How well do first-principles methods describe C7H9AuCl2N (C2/m)?

Volume. Calculations give 11.21 Å³/atom with PET-OMat-S+D3(BJ) (machine-learned potential), 11.07 Å³/atom with rVV10, 11.45 Å³/atom with HSE06+D3, 11.01 Å³/atom with r2SCAN+D3(BJ), 10.89 Å³/atom with r2SCAN+rVV10 and 10.82 Å³/atom with SevenNet-l3i5+D3(BJ) (machine-learned potential). Experiment gives 11.88 Å³/atom (298 K, diffraction).